Computed values

- Fe4Pt5Cu in No. 123: DFT-r2SCAN minimum iron–platinum bond distance d_min 2.65 angstrom, minimum platinum–copper bond distance d_min 2.66 angstrom
- Sr3Ir4Ga2 in No. 12: DFT-r2SCAN heat of formation -0.5 eV atom⁻¹
- ε-GaTe in No. 187: r2SCAN+rVV10 bulk modulus K 26 GPa [measured: GaTe (C2/m): bulk modulus 30 GPa (lattice constants under pressure)]
- La21Mn8C12Bi7 in No. 225: DFT-r2SCAN average Bader charge of La 1.44 e, average Bader charge of Mn 0.45 e, average Bader charge of C -1.79 e, average Bader charge of Bi -1.76 e
- TaV5W6 in No. 71: DFT-r2SCAN minimum vanadium–tungsten bond distance d_min 2.62 angstrom, minimum tantalum–tungsten bond distance d_min 2.71 angstrom
- FeNi12Sn3 in No. 123: DFT-r2SCAN shear modulus G 90.5 GPa, elastic modulus (E) 234 GPa, Poisson ratio 0.30, mass density 9.54 g/cm^3, modulus of hydrostatic compression 191 GPa, Ranganathan–Ostoja-Starzewski anisotropy index 0.41
- Hf6NiTe2 in No. 189: DFT-r2SCAN density of states at the Fermi level with spin-orbit coupling 0.46 per eV per atom
- CaAg4In4 in I4/m: DFT-r2SCAN ρλ along the worst axis 21.2 ×10⁻¹⁶ Ω m²
- Ba3CaIrO6 in No. 167: DFT-r2SCAN electron effective mass m* 5.40 m_e
- C8H8Cl2CuN4O8 in No. 15: r2SCAN+rVV10 average Bader volume per Cu atom 9.7 Å3, average Bader volume per C atom 9.4 Å3, average Bader volume per O atom 15.8 Å3, average Bader volume per N atom 12.5 Å3, average Bader volume per H atom 4.5 Å3, average Bader volume per Cl atom 5.4 Å3
- Ba4RhSbO8 in Cmmm: DFT-r2SCAN shear modulus G 57.6 GPa, elastic modulus (E) 148 GPa, Poisson ratio 0.28, mass density 6.78 g/cm^3, modulus of hydrostatic compression 112 GPa, Ranganathan–Ostoja-Starzewski anisotropy index 0.47
- Cs2PdBr3F in No. 38: r2SCAN+rVV10 effective mass of electrons along the crystallographic b axis 0.55 m_e, effective electron mass in the c direction 1.0 m_e, conduction-band effective mass along a 19 m_e